First-principles data

Crystal; Space group; Method; Cell volume per atom [Å³/atom]; experiment
tetragonal O2Zr; -; AM05; 11.2; volume = 11.13 Å³/atom (diffraction)
ordered PtGe0.5Si0.5; Pmn21; DFT (LDA); 15.4; -
AuC2N2Na; R-3; DFT (r2SCAN); 17.2; -
InGaN2; P3m1; PET-OMat-S (machine-learned potential); 13.9; -